Simulation summary

MnIn2 (space group P4/mmm) / PBEsol+DMFT / calculated band gap 0.00 eV
RbLiSe (space group P4/nmm), +2.4% uniaxial strain along [100], other dimensions held / PBE0@PBE / calculated band gap 4.01 eV
InGa7Se5S3 (space group P3m1), -4.5% biaxial strain in the (0001) plane / DFT-LDA / calculated band gap 1.60 eV
Hf3ZrCN2 (space group R3m), +4.5% uniaxial strain along [11-20] / v2-sregTM / calculated band gap 0.00 eV
Ba2TlSbO6 (space group Fm-3m), -1.5% biaxial strain in the (001) plane / PBEsol+D3(BJ) / calculated band gap 0.00 eV
In2Zr2Se3S3 (space group Pm), +3% biaxial strain in the (001) plane / hybrid DFT (HSE06) / calculated band gap 0.00 eV
Sr2TeI2 (space group R-3m) / BEEF-vdW / calculated band gap 2.99 eV
NaS (space group Cmce) / hybrid DFT (HSE06) / calculated band gap 2.90 eV
ZnCuAg3 (space group Cm), on the lattice of ZnAuAg3 / hybrid DFT (HSE06) / calculated band gap 0.00 eV
Cu2GeSe3 (space group Cc), +1.2% shear strain between [100] and [010] / hybrid DFT (HSE06) / calculated band gap 0.50 eV; vs expt.: unstrained Cu2GeSe3 (Cc): band gap = 0.81 eV (300 K, optical absorption edge)
PbCd4S3Se2 (space group I4mm) / DFT-LDA / calculated band gap 0.00 eV
PbPr2Sc2O7 (space group I4/mmm) / r²SCAN-L / calculated band gap 0.00 eV
ScPd (space group Cmmm) / WC / calculated band gap 0.00 eV; vs expt.: ScPd (CsCl type, Pm-3m): band gap = 0 eV (a metal, no gap)
BaBiTe2F (space group C2/m) / HSE06+D3(BJ) / calculated band gap 0.96 eV
HgZn2Cd2STe4 (space group P1), P1 order with 67% unlike pairs / hybrid DFT (HSE06) / calculated band gap 1.44 eV
NbSn2PtTe7Se (space group Pm) / hybrid DFT (HSE06) / calculated band gap 0.00 eV